Q: What does r²SCAN give for Ir3PtGa4 (P4/mmm)?
A: The formation energy is -0.46 eV/atom.

Q: What does HSE06 give for zinc at the indium position in a sheet of GaInTe2 (1 out of 9) (remark: doubtful)?
A: The ionization energy is 5.59 eV.

Q: What does v2-sregTM give for chlorine at the oxygen position (4-fold site) in orthorhombic PtCuCaO4 (Imma, No. 74) (1 out of 16)?
A: The net spin moment of the cell is 3 μB and the largest spin moment on one atom is 0.509 μB.

Q: What does HSE12s give for orthorhombic PdVTi2 (Ama2, No. 40)?
A: The density of states within about 0.4 eV of the Fermi level is 0.691 states/eV per atom.

Task: estimate the HSE06 result for the (010) orthorhombic Al5ZnSc6 surface (Cmmm, No. 65) (t_film = 7.1 Å).
Answer: density of states within about 0.2 eV of the Fermi level 0.600 states/eV per atom

Task: estimate the vdW-DF result for gold at the platinum position (next to 4 Al, 4 Ni and 4 Pt) in monoclinic Al2Ni3Pt4 (C2/m, No. 12) (1 out of 16) (remark: doubtful: it includes the strain energy of another functional's geometry).
Answer: substitution energy 0.86 eV

Q: What does PBEsol give for trigonal Ga6SbAs5 (P31m, No. 157)?
A: The formation energy is -0.26 eV/atom.

Task: estimate the HSE06 result for a neutral platinum antisite on the indium site in tetragonal In2Pt9W (P4/mmm, No. 123) (24 atoms/cell).
Answer: density of states within about 0.4 eV of the Fermi level 0.455 states/eV per atom

Task: estimate the HSE06 result for a neutral silicon antisite on the platinum site (site 4 of 4) in monoclinic Pd3Pt4TiSi8 (Pm, No. 6) (32 atoms/cell).
Answer: density of states within about 0.4 eV of the Fermi level 0.273 states/eV per atom

Task: estimate the HSE06 result for tetragonal In2ZnTi9 (P4/mmm, No. 123).
Answer: density of states within about 0.4 eV of the Fermi level 0.848 states/eV per atom

Task: estimate the MACE-MPA-0 (machine-learned potential) result for the (010) monoclinic MnCuSrTe3 surface (P21/m, No. 11) (t_film = 4.1 Å).
Answer: surface energy 0.18 J/m2

Task: estimate the PBEsol result for a neutral oxygen-site vacancy (site 2 of 5) in orthorhombic VTaO5 (Pmc21, No. 26) (28-atom supercell, referenced to the pure elements) (remark: doubtful: it relaxed to a cell whose proportions differ from the given one's by over 8%).
Answer: formation energy 5.26 eV

Task: estimate the r²SCAN result for a neutral germanium antisite on the gold site (site 2 of 3) in tetragonal AgAu4La2Ge3 (P-4m2, No. 115) (30 atoms/cell).
Answer: density of states within about 0.4 eV of the Fermi level 0.379 states/eV per atom

Q: What does r²SCAN give for antimony at the bismuth position in cubic Bi3Y4 (I-43d, No. 220) (1 out of 12)?
A: The substitution energy is -0.63 eV.

Q: What does r²SCAN give for hexagonal germanium(II) selenide (P63/mmc, No. 194)?
A: The volume is 22.5 Å³/atom.
Measurements on GeSe (Pnma) find a volume of 22.57 Å³/atom (diffraction).

Q: What does PBEsol give for rhombohedral PtBi2NiO6 (R3, No. 146)?
A: The largest spin moment on one atom is 1.433 μB.